MgO [Fm-3m] by rVV10 -> volume 10 A^3/atom [measured: volume 9.31 Å³/atom (296 K, diffraction)]